Simulation summary

Measurements on IrSe2 (Pnma) find a volume of 19.35 Å³/atom (diffraction). IrSe2 [P4_2/mnm] was studied in HSE06 hybrid DFT, where its cell volume per atom equals 20.3 Å³/atom.
Br2Cl4InSr2Tl [P1] was studied in r2SCAN meta-GGA, where its ⟨ε_∞⟩ equals 3.113 and its direction-averaged n(0) equals 1.764.
Within DFT (PBEsol), η-AuSn4 [Ccce] (+0.8% biaxial strain in the (001) plane) is found to have a calculated VBM–CBM gap of 0.00 eV.
HfMn3Ti2V6 [Immm] (-1.2% biaxial strain in the (001) plane) was studied in PET-OMat-S (machine-learned potential) (remark: without LO-TO splitting), where its highest optical phonon frequency at Γ equals 307 cm-1.
Within PET-OMat-S (machine-learned potential), K3O4V [Imm2] is found to have a lowest zone-centre optic mode frequency (negative when imaginary) of -133.0 cm-1.
HfNi4Si4Ta [Cmmm] (at 10 GPa) was studied in HSE06 hybrid DFT, where its lowest zone-centre optic mode frequency (negative when imaginary) equals 109.4 cm-1.
Within PET-MAD-S 1.6 (machine-learned potential), Zn3CdO4 [P-43m] is found to have a modulus of rigidity (Hill average) of 31.29 GPa, an E_Hill of 87.20 GPa, a maximum phonon frequency at Γ (simulation cell) of 519.6 cm-1, a mixing enthalpy with respect to F-43m ZnO and F-43m CdO of 19.83 meV/atom, a Poisson's ratio (Voigt–Reuss–Hill average) of 0.394 and a longitudinal sound velocity v_l (polycrystalline) of 5.426 km s⁻¹.
In experiments on Cu2GeS4Zn (I-42m), the band gap is 2.25 eV (stannite, 300 K, direct). stannite Cu2GeS4Zn was studied in r²SCANh, where its calculated VBM–CBM gap equals 1.54 eV.
La3S2Te [P-3m1] was studied in HSE06 hybrid DFT (remark: without LO-TO splitting), where its highest optical phonon frequency at Γ equals 262 cm-1.
Al3As4Ga [P3m1] was studied in HSE06 hybrid DFT, where its cell volume per atom equals 22.9 Å³/atom.
Experiment gives O2Si (P41212) a C44 of 67.2 GPa (Brillouin scattering), a Poisson's ratio of -0.166 (low cristobalite) and a Debye temperature of 475 K (cristobalite, low-temperature limit). Experiment gives O2Si (amorphous) a longitudinal speed of sound of 5968 m/s, or 5.968 km/s (293 K). Experiment gives O2Si (amorphous, fused silica) a transverse speed of sound of 3763 m/s, or 3.763 km/s. Within r2SCAN meta-GGA, low cristobalite (O2Si) is found to have an elastic modulus C44 of 75.96 GPa, a Poisson's ratio (Voigt–Reuss–Hill average) of -0.245, a longitudinal sound velocity v_l (polycrystalline) of 5.526 km s⁻¹, an aggregate shear-wave velocity V_S of 4.274 km s⁻¹ and a θ_D from the mean sound velocity of 558.8 K.
Within PBEsol+DMFT, TaTiW2 [Fm-3m] is found to have a max. long-lived d moment (PM state) of 0.141 μ_B, a max. d-shell μ_inst of 1.585 μ_B and a quasiparticle mass renormalization of 1.041.
In2O5Pb3Se [P4/mmm] was studied in DFT-LDA (remark: without LO-TO splitting), where its highest optical phonon frequency at Γ equals 701 cm-1.
Within r²SCAN+rVV10, In2PdPtTi2Zn2 [P-4m2] is found to have a formation energy from the elements of -0.44 eV/atom.
Within r²SCAN+D3(BJ)+SOC, Ru3Sb [P6_3/mmc] is found to have a cell volume per atom of 14.9 Å³/atom.
AlNaSi [P4/nmm] was studied in PET-OMAD-S (machine-learned potential), where its formation energy from the elements equals -0.09 eV/atom.